PET-MAD-S 1.6 (machine-learned potential) predicts that the (100) surface of TiIrSi2 in Pmn21 (7.8 Å film) has a specific surface energy of 1.56 J/m^2.
PBE gives a (100)-oriented SnTiSr₂O₆ surface in I4/m (8.5 Å slab) a ⟨d_NN⟩ of 2.053 angstrom, a height difference between the highest and lowest nuclei in the film of 7.890 angstrom and a minimum nearest-neighbour distance of 1.760 angstrom.
LDA predicts that a neutral C interstitial in Hf2InC MAX phase in P63/mmc (32-atom cell) has an average DOS within approximately ±0.4 eV of the Fermi level of 0.359 states/eV per atom.
r2SCAN gives the (100) surface of Ni2B in I4/mcm (9.8 Å film) a theoretical E_gap of 0.00 eV. Measurements on bulk Ni2B (I4/mcm) find a band gap of 0 eV (metallic, no gap).
SevenNet-0 (machine-learned potential) gives NiAs-type CuSn a volume of 19.4 Å³/atom. Experimentally, it has a volume of 19.33 Å³/atom (diffraction).
r2SCAN predicts that MoCrTi₄N₆ in C2/m has an average DOS within approximately ±0.4 eV of the Fermi level of 0.356 states/eV per atom, a spin polarisation near the Fermi level of -9.24 % and a highest spin moment of any atom of 2.119 μ_B.
PBE predicts that a (100)-oriented WVN₂ surface in Imm2 (5.7 Å slab) has a specific surface energy of 2.58 J/m^2.
PBE gives the (010) surface of CoNiGeSi in Pmc21 (17.5 Å film) an E_vac − E_F of 4.31 eV.
r2SCAN predicts that a (010)-oriented Mo₂W surface in Fmmm (4.4 Å slab) has an E_vac − E_F of 4.48 eV.
r2SCAN predicts that PdNiGe in P-62m (remark: doubtful: it includes the strain energy of another functional's geometry) has an enthalpy of formation of -0.29 eV atom⁻¹.
PBEsol gives a (001)-oriented PtCoSi₂ surface in P2₁ (9.6 Å slab) an average DOS within approximately ±0.2 eV of the Fermi level of 0.591 states/eV per atom.
LDA predicts that a film with its surfaces parallel to the (001) planes of SrSi₂ (t ≈ 8 Å, outermost Si atoms replaced with Pb) has an E_vac − E_F of 3.89 eV.
SevenNet-l3i5 (machine-learned potential) gives TiHfSiGeO₈ in I-4m2 a Voigt–Reuss–Hill shear modulus of 88.15 GPa, a Young's modulus E in the Hill approximation of 233.3 GPa, an elastic stiffness c11 of 363.9 GPa, an elastic stiffness c12 of 117.5 GPa, an elastic stiffness c13 of 153.3 GPa and an elastic stiffness c33 of 417.2 GPa.
PBEsol gives the (010) surface of PdSeS in P21/c (8.5 Å film) an E_vac − E_F of 4.80 eV.
PBEsol predicts that Ga-site Al (Al_Ga) (site 3 of 5) in ordered In₀.₃₇₅Ga₀.₆₂₅N in P3m1 (substitution level 1/15) has a substitution energy E_sub of -1.68 eV.
vdW-DF-cx gives the neutral Br self-interstitial (Brᵢ) in CdCl2-type CdBr₂ (in the bromine-rich limit, using a cell of 36 atoms) (remark: doubtful: it includes the strain energy of another functional's geometry) an E_form of 1.48 eV.